## Ti4Pd4Zn (No. 139)
DFT-r2SCAN results
unit cell dimension a: 8.464 Å
c: 3.836 Å
theoretical density: 8.249 g/cm^3
average distance from each atom to its closest neighbor: 2.750 Å
shortest nearest-neighbor distance: 2.748 Å

## ordered Hf0.25Zr0.75Co (No. 47)
DFT-r2SCAN results
unit cell dimension a: 3.144 Å
lattice constant b: 4.453 Å
c: 8.960 Å

## LuVO3 (Pnma)
DFT-HSE06 results
unit cell dimension a: 5.618 Å
lattice constant b: 7.486 Å
c: 5.200 Å
theoretical density: 8.319 g/cm^3
average distance from each atom to its closest neighbor: 2.016 Å
shortest nearest-neighbor distance: 1.966 Å
lab value: a = 5.561 Å (quoted experimental value, on the paper's own axes)

## InAl4Sb5 (I-4m2)
DFT-r2SCAN results
unit cell dimension a: 4.421 Å
c: 31.24 Å